Computed values

| Compound | Space group | Case | Theory | Remark | Result | lab value |
|---|---|---|---|---|---|---|
| MoAs2 | C2/m | at 20 GPa | optPBE-vdW | - | cell volume per atom 15.6 Å³ per atom | MoAs2 (C2) at ambient pressure: volume 16.77 Å³/atom (diffraction) |
| SnZn2Pb4Te7 | R3m | - | PBEsol | - | cell volume per atom 29.8 Å³ per atom | - |
| CaY2SnO6 | R3 | - | DD-r2SCANH | - | calculated band gap Eg 6.54 eV | - |
| TiV4O8 | C2/m | - | PBEsol+DMFT | not the ground state | long-time d-shell moment in the paramagnet (maximum over sites) 1.924 μB; max. instantaneous d moment 2.152 μB | - |
| monteponite (cadmium oxide) | - | -1.6% (001) biaxial strain | HISS | - | wavenumber of the lowest-lying optical phonon at the Brillouin zone centre (negative if imaginary) 200.6 cm⁻¹ | - |
| Al4N3P | P-43m | - | r2SCAN+D3(BJ)-ATM | - | cell volume per atom 12.5 Å³ per atom | - |
| In6N2P3As | P3m1 | - | r2SCAN | - | mass density 5.432 g/cm³; mean NN distance 2.382 Å; cell parameter a 3.985 Å; unit-cell parameter c 19.67 Å; mean first-shell distance at the In site 2.447 Å | - |
| TiNaRb2OF5 | I4mm | - | SevenNet-l3i5+D3(BJ) (machine-learned potential) | - | elastic stiffness c44 25.62 GPa; maximum phonon frequency at Γ (simulation cell) 870.5 cm⁻¹; ν (Hill average) 0.267; polycrystalline longitudinal elastic wave velocity vl 4.474 km/s; polycrystalline transverse sound velocity 2.524 km/s; Debye temperature from elastic constants 334.8 K | - |
| Mo3WTa2 | P4/mmm | - | PBEsol | - | elastic stiffness c33 457.0 GPa; elastic stiffness c44 100.1 GPa; ħω_p (directional average) 7.245 eV; free-carrier plasma energy in the ab plane 7.340 eV; intraband plasma frequency ωp (E ∥ c) 7.053 eV; bulk resistivity × MFP, directional mean 8.095 10⁻¹⁶ Ω m² | - |
| Ti3V3MoW2Co3 | Imm2 | - | rev-vdW-DF2 | doubtful: it includes the strain energy of another functional's geometry | mixing enthalpy with respect to F-43m TiVMoCo and F-43m TiVWCo 0.127 meV atom⁻¹ | - |
| Sn3Rh2Si | Fmm2 | - | WC | doubtful: it includes the strain energy of another functional's geometry | formation energy per atom -0.38 eV atom⁻¹ | - |
| NiLaSi2 | R-3m | keeping the SrNiSi2 lattice | MACE-MPA-0 (machine-learned potential) | - | wavenumber of the lowest-lying optical phonon at the Brillouin zone centre (negative if imaginary) 117.7 cm⁻¹ | - |
| RuMoNb2 | Fm-3m | - | MS2 | - | density of states within about 0.2 eV of the Fermi energy 0.468 states/eV per atom; avg. Fermi velocity vF 3.952 10⁵ m/s | - |
| Cu2AuPtPd | Cm | at p = 10 GPa | PBEsol | - | cell volume per atom 13.4 Å³ per atom | - |
| Tl3InF4 | I4mm | - | r2SCAN+rVV10 | - | mass density 8.389 g/cm³; mean NN distance 2.391 Å; cell parameter a 5.073 Å; unit-cell parameter c 12.37 Å; mean interatomic distance between thallium and its 5 nearest neighbouring atoms 2.643 Å; mean interatomic distance between indium and its 5 nearest neighbouring atoms 2.537 Å | - |
| AlMoNbAg | P4mm | - | WC | - | density of states within about 0.2 eV of the Fermi energy 0.812 states/eV per atom; avg. Fermi velocity vF 3.099 10⁵ m/s | - |
| silver oxide (Ag2O) | Fm-3m | - | r2SCAN | - | cell volume per atom 15.5 Å³ per atom | Ag2O (Pn-3m): volume 17.50 Å³/atom (diffraction) |
| Na2TlBiI4Br2 | P1 | - | r2SCAN | - | calculated band gap Eg 2.75 eV | - |
| Ru2SrGeAs | I4mm | - | r2SCAN | - | density of states within about 0.2 eV of the Fermi energy 0.479 states/eV per atom; ħω_p (directional average) 3.775 eV; free-carrier plasma energy in the ab plane 3.432 eV; intraband plasma frequency ωp (E ∥ c) 4.380 eV; bulk resistivity × MFP, directional mean 17.11 10⁻¹⁶ Ω m²; ρ0λ within the basal plane 20.51 10⁻¹⁶ Ω m² | - |
| PtAg3 | Pm-3m | - | LDA | - | density of states within about 0.2 eV of the Fermi energy 0.342 states/eV per atom; avg. Fermi velocity vF 8.391 10⁵ m/s | - |
| HfZr2SiC4 | P3m1 | - | DD-r2SCANH | - | calculated smallest valence-to-conduction band gap at the same k-point 1.614 eV | - |
| Zn3BeTe4 | P-4m2 | -1.2% (100) biaxial strain | OFR2 | - | strain energy Es 2.758 meV atom⁻¹; direction-averaged in-plane stress σip (positive for tension) -1.337 GPa | - |
| bcc SF6 | Im-3m | at 8 GPa | LDA | without LO-TO splitting | highest phonon wavenumber at q = 0 (without LO–TO splitting) 913 cm⁻¹ | - |
| YScInN3 | I4mm | -0.8% biaxial strain in the (001) plane | LDA | - | calculated band gap Eg 0.46 eV | - |